[r²SCAN] Ta-W-Ru compound Ta₂W₃Ru₂ in R3̄m, rhombohedral: room-temperature resistivity = 55.9 μΩ cm
[PET-MAD-S 1.6 (machine-learned potential)] gamma-tungsten trioxide: V/N = 13.5 Å^3/atom; vs lab value: volume 13.22 Å³/atom (diffraction)
[HISS] chalcopyrite BeSiN2 in I-42d: calculated minimum direct band gap = 5.701 eV
[PET-OMat-S (machine-learned potential)] CuAl2-type iron digermanide, -2.4% uniaxial strain along [001], other dimensions held: lowest ω_opt(Γ) (< 0 if imaginary) = 140.9 1/cm